Simulation summary

In the lab, Ca3WO6 (P21/c) shows a band gap of 3.6 eV (powder, diffuse reflectance). Calculations on Ca3WO6 (P21/c) with r2SCANh yield a theoretical energy band gap of 4.51 eV.

Experimentally, TlInSe2 (I4/mcm) has a band gap of 1.2 eV (indirect). With CAM-B3LYP, we obtain for tetragonal thallium indium diselenide (r2SCAN+rVV10 optimized structure) a theoretical energy band gap of 3.48 eV.

Calculations on BaV6O11 (P6_3/mmc) with LAK yield a formation energy per atom of -2.83 eV/atom.

Experimentally, DyCuGe (P63mc) has a = 4.231, c = 7.179 Å (polycrystal, 300 K, powder XRD). Calculations on DyCuGe (P6_3mc) with revPBE yield an a of 4.279 Å and a unit cell dimension c of 7.387 Å.